Computed values

[PBE0] SrZn2O3 in Cmc21: cell volume per atom = 14.3 A^3/atom
[r2SCAN] Sc3SiC in Pm-3m: cell volume per atom = 17.3 A^3/atom
[r2SCAN+D4] 2H-tungsten(IV) selenide: cell volume per atom = 20.8 A^3/atom; vs measured: volume = 20.26 Å³/atom (diffraction)
[HSEsol] ZrSnO4 in P2/c: cell volume per atom = 11.9 A^3/atom
[r2SCAN] BaPt2SnBi in P21/m: cell volume per atom = 25.3 A^3/atom
[r2SCAN+U] ordered W0.5Mo0.5O2 in P21/c: cell volume per atom = 11.7 A^3/atom
[r2SCAN] Tl2ZnSnTe4 in I-42m: cell volume per atom = 32.8 A^3/atom
[r2SCANh] Ba3Hf2O7 in I4/mmm: cell volume per atom = 15.8 A^3/atom
[r2SCAN+rVV10] 15R-zinc(II) sulfide in R3m: cell volume per atom = 19.4 A^3/atom; vs measured: volume = 19.85 Å³/atom (15-layer polytype, diffraction)
[HSE06] Ga4SiO8 in C2/m: cell volume per atom = 10.5 A^3/atom
[HSE06] LiNb2O5 in C2/m: cell volume per atom = 11.6 A^3/atom
[HSE06] Cu2HgGeTe3S in Cm: cell volume per atom = 26.5 A^3/atom